| Compound | Symmetry | System | Theory | Remark | Result | experiment |
|---|---|---|---|---|---|---|
| monoclinic YSc$_2$InN$_4$ | C2/m | - | PET-MAD-S 1.6+D3(BJ) (machine-learned potential) | - | G$_{VRH}$ 123.5 GPa; aggregate Young's modulus Y (VRH) 301.1 GPa | - |
| hexagonal BN | P-6m2 | atomically thin sheet, 3 layers | DFT-LDA | - | calculated band-gap energy 4.3 eV | BN (P-6m2): optical gap 6.15 eV (nanostructure, 1 layer, 4 K, deep-UV reflectance contrast) |
| cubic Ga$_4$As$_3$N | P-43m | Ge$_{As}$, 1 in 12 | DFT (PBEsol) | - | density of states within about 0.4 eV of the Fermi energy 0.174 states/eV per atom | - |
| monoclinic Ag$_2$CuSn | P2$_1$/m | Pb$_{Ag}$ (11-fold site), under -1.2% of biaxial strain in the (001) plane (on the ordered crystal's own axes), 25% Pb | r2SCAN meta-GGA | - | density of states within about 0.4 eV of the Fermi energy 0.302 states/eV per atom | - |
| monoclinic Mn$_2$IrPt | C2/m | - | revPBE | not the ground state | density of states within about 0.4 eV of the Fermi energy 1.103 states/eV per atom; spin polarisation near the Fermi level 27.78 %; maximum site-projected spin moment 1.641 μB | - |
| monoclinic AuAl | P2$_1$/m | (010)-oriented surface, 7.0 Å film | DFT (PBE) | - | surface energy σ 1.0 J m⁻² | - |
| tetragonal MgCdTe$_2$ | I-42d | (110)-oriented surface, 6.9 Å film | HSE06@PBE | - | calculated band-gap energy 2.6 eV | - |
| ZrWN2 | P-6m2 | (11-20) surface, 5.5 Å film | DFT (PBE) | - | work function φ 2.8 eV | - |
| tetragonal CaCo$_2$As$_2$ | I4/mmm | V$_{Co}^{0}$, 25-atom cell | DFT (PBE) | - | avg. 1NN radial relaxation around the defect (+ outward, − inward) -0.136 angstrom; largest displacement of a host atom 0.138 angstrom | - |
| tetragonal ThCo$_2$Si$_2$ | I4/mmm | - | r2SCAN meta-GGA | - | net spin moment 0.3 μB per atom | - |
| rhombohedral InAlNSb | R3m | - | DFT-LDA | - | lattice parameter a 3.841 angstrom; unit-cell parameter c 19.58 angstrom | - |
| La2GaAlO6 | R-3 | - | DFT-LDA | without LO-TO splitting | maximum zone-center phonon frequency (no LO-TO splitting) 756 cm-1 | - |
| cubic NiTe$_2$ | Pa-3 | Co$_{Ni}$, 1 in 8 | r2SCAN meta-GGA | - | lattice parameter a 6.374 angstrom; average distance from the dopant site to its 6 nearest neighbors 2.582 angstrom; ΔV/V (per-atom volumes) -0.533 % | - |
| orthorhombic SnO | Pmn2$_1$ | - | HSE06+D3(BJ)-ATM | - | calculated lowest direct bandgap 2.587 eV | SnO (P4/nmm): smallest direct gap 2.5 eV |
| MgZn2O3 | - | (010) film, about 15 Å thick ({110} on the underlying cubic axes), with Cu for the outermost Zn | r2SCAN meta-GGA | - | density of states within about 0.2 eV of the Fermi energy 0.094 states/eV per atom; spin polarisation near the Fermi level -96.68 %; maximum site-projected spin moment 0.576 μB | - |
| rhombohedral NaBiTe$_2$ | R-3m | (11-20)-oriented surface, 6.8 Å film | DFT (PBE) | - | electron affinity 4.1 eV | - |